Calculated properties

PET-OMat-S (machine-learned potential) predicts that MgRuPtAl (F-43m) (remark: without LO-TO splitting) has a maximum zone-center phonon frequency (no LO-TO splitting) of 335 cm⁻¹.
HSE06+D3(BJ) predicts that Sn3SeS5 (P3m1) (under biaxial strain of +1.5% in the (0001) plane) (remark: without LO-TO splitting) has a maximum zone-center phonon frequency (no LO-TO splitting) of 360 cm⁻¹.
PET-MAD-S 1.6 (machine-learned potential) gives potassium wolframate (K2WO4) (Fd-3m) (remark: without LO-TO splitting) a maximum zone-center phonon frequency (no LO-TO splitting) of 915 cm⁻¹. As measured, K2WO4 (C2/m) has a highest zone-centre phonon of 927 cm⁻¹ (powder, Raman spectroscopy).
hybrid DFT (HSE06) gives CuGa3P2Se2 (P-4m2) (remark: without LO-TO splitting) a maximum zone-center phonon frequency (no LO-TO splitting) of 377 cm⁻¹.
PET-OMat-S (machine-learned potential) predicts that Pb4CdSTe4 (R3m) (+3.6% [11-20]/[1-100] shear strain) (remark: without LO-TO splitting) has a maximum zone-center phonon frequency (no LO-TO splitting) of 189 cm⁻¹.
DFT (r2SCAN) gives ScGaAlN3 (Imm2) (uniaxially strained by -1.5% along [010]) (remark: without LO-TO splitting) a maximum zone-center phonon frequency (no LO-TO splitting) of 647 cm⁻¹.
DFT (PBEsol) predicts that AgBiOTe (P4/nmm) (+1.5% [001]/[110] shear strain) (remark: doubtful: the differences between the cells may be largely numerical noise or rounding; without LO-TO splitting) has a maximum zone-center phonon frequency (no LO-TO splitting) of 363 cm⁻¹.
DFT (LDA) predicts that CaNi3Al2 (P6/mmm) (remark: without LO-TO splitting) has a maximum zone-center phonon frequency (no LO-TO splitting) of 407 cm⁻¹.
DFT (r2SCAN) gives V2Os (P-3m1) (remark: without LO-TO splitting) a maximum zone-center phonon frequency (no LO-TO splitting) of 304 cm⁻¹.
SevenNet-0 (machine-learned potential) predicts that WRu2Ir (P4/mmm) (remark: without LO-TO splitting) has a maximum zone-center phonon frequency (no LO-TO splitting) of 134 cm⁻¹.
hybrid DFT (HSE06) predicts that CsNa2Bi (Pmmn) (external pressure of 6 GPa) (remark: doubtful: the result may have an error that comes from the set-up or the analysis; without LO-TO splitting) has a maximum zone-center phonon frequency (no LO-TO splitting) of 163 cm⁻¹.
DFT (PBEsol) predicts that NiZrF6 (Fm-3m) (remark: without LO-TO splitting) has a maximum zone-center phonon frequency (no LO-TO splitting) of 657 cm⁻¹.
DFT (PBEsol) gives MoTi4C5 (I4/m) (remark: without LO-TO splitting) a maximum zone-center phonon frequency (no LO-TO splitting) of 673 cm⁻¹.
DFT (r2SCAN) gives A15 tungsten (under biaxial strain of -0.75% in the (001) plane) (remark: without LO-TO splitting) a maximum zone-center phonon frequency (no LO-TO splitting) of 258 cm⁻¹.
DFT (PBEsol) predicts that Ga4PAsSb2 (P-4m2) (remark: without LO-TO splitting) has a maximum zone-center phonon frequency (no LO-TO splitting) of 321 cm⁻¹.
hybrid DFT (HSE06) gives ZrAgAl (P-6m2) (+1.5% uniaxial strain along [0001]) (remark: without LO-TO splitting) a maximum zone-center phonon frequency (no LO-TO splitting) of 307 cm⁻¹.